Computed values

La3Rh2 in R-3 | DFT-PBEsol | ΔHf -0.6 eV atom⁻¹
rhombohedral In₃Al₂P₂As₃ in No. 160 | rSCAN (remark: doubtful: it includes the strain energy of another functional's geometry) | ΔHf -0.5 eV atom⁻¹
rhombohedral ruthenium nickel silicide RuNiSi₄ in No. 166 | DFT-r2SCAN (remark: doubtful: it includes the strain energy of another functional's geometry) | ΔHf -0.3 eV atom⁻¹
cubic IrIn₆Ge₂O₈ in No. 225 | DFT-PBE | ΔHf -1.2 eV atom⁻¹
orthorhombic platinum nickel silicide PtNiSi₂ in No. 26 | DFT-r2SCAN (remark: doubtful: it includes the strain energy of another functional's geometry) | ΔHf -0.6 eV atom⁻¹
orthorhombic AlB₃As₄ in No. 44 | PET-MAD-S 1.6 (machine-learned potential) (remark: doubtful: it includes the strain energy of another functional's geometry) | ΔHf 0.4 eV atom⁻¹
BiScO3 in R3c | DFT-PBEsol | ΔHf -2.5 eV atom⁻¹
monoclinic IrPdNi₂Si₂Ge₂ in No. 6 | DFT-r2SCAN | ΔHf -0.4 eV atom⁻¹
BiGe₂SbS₅, 2D form | DFT-r2SCAN | ΔHf -0.2 eV atom⁻¹
Cu3Au-type Pt₃Zn | DFT-r2SCAN | ΔHf -0.4 eV atom⁻¹
rhombohedral cobalt tin selenide Co₃Sn₂Se₂ in No. 166 | DFT-PBEsol | ΔHf -0.3 eV atom⁻¹
W3MoO12 in P4 | SCAN (remark: doubtful: it includes the strain energy of another functional's geometry) | ΔHf -2.2 eV atom⁻¹
cubic intermetallic TaTiW₂ in No. 216 | DFT (LDA) (remark: doubtful: it includes the strain energy of another functional's geometry) | ΔHf 0.0 eV atom⁻¹
Ni7Al2Pb2 in P-6m2 | DFT-r2SCAN (remark: doubtful: it includes the strain energy of another functional's geometry) | ΔHf 0.0 eV atom⁻¹
1T-platinum diselenide in No. 164 | optB88-vdW (remark: doubtful: it relaxed to a cell whose proportions differ from the given one's by over 8%) | ΔHf -0.4 eV atom⁻¹
hexagonal Mo₂SeTe₃ in No. 187 | rev-vdW-DF2 | ΔHf -0.3 eV atom⁻¹
InGaSc2N4 in P3m1, P3m1 order with 10% unlike pairs | rSCAN (remark: doubtful: it includes the strain energy of another functional's geometry) | ΔHf -1.1 eV atom⁻¹
rhombohedral hafnium tungsten carbide Hf₂W₂C₃ in No. 166 | DFT-PBE | ΔHf -0.3 eV atom⁻¹
rhombohedral intermetallic NiRu in No. 166 | DFT-PBE | ΔHf 0.2 eV atom⁻¹
orthorhombic intermetallic PdSn₄ in No. 68 | vdW-DF-C09 | ΔHf -0.3 eV atom⁻¹ [measured: formation enthalpy = -135 kJ/mol]
GeNiSi in F-43m | DFT-PBE | ΔHf -0.2 eV atom⁻¹
trigonal iron iridium nickel silicide Fe₃Ir₄Ni₂Si₃ in No. 164 | AM05 (remark: doubtful: it includes the strain energy of another functional's geometry) | ΔHf -0.3 eV atom⁻¹
orthorhombic NaNiNO₄ in No. 62 | PBE+U | ΔHf -1.2 eV atom⁻¹
trigonal MgCdSSe in No. 156 | vdW-DF-cx | ΔHf -1.0 eV atom⁻¹
hexagonal TaAs (tantalum arsenide) in No. 194 | PET-OMat-S (machine-learned potential) | ΔHf -0.4 eV atom⁻¹
CoSi2 in Cmce | DFT-PBEsol | ΔHf -0.5 eV atom⁻¹ [measured: CoSi2 (Fm-3m): formation enthalpy = -24.6 kcal/mol, or -0.356 eV/atom (298 K)]
tetragonal hafnium vanadium oxide HfVO₄ in No. 119 | DFT-PBEsol | ΔHf -2.8 eV atom⁻¹
hexagonal zirconium molybdenum nitride ZrMoN₂ in No. 187 | MACE-MPA-0 (machine-learned potential) | ΔHf -0.9 eV atom⁻¹
AuIn in P4/mmm | DFT (LDA) (remark: doubtful: it includes the strain energy of another functional's geometry) | ΔHf -0.1 eV atom⁻¹ [measured: AuIn (phase not stated): formation enthalpy = -10.8 kcal/mol (298.15 K)]
V2NiP3 in C2/m | DFT-PBE | ΔHf -0.7 eV atom⁻¹
SrBaZr2O6 in I-42m | WC | ΔHf -3.5 eV atom⁻¹
KAuTe5 in Ibam | MACE-MPA-0+D3(BJ) (machine-learned potential) (remark: doubtful: it relaxed to a cell whose proportions differ from the given one's by over 8%) | ΔHf -0.2 eV atom⁻¹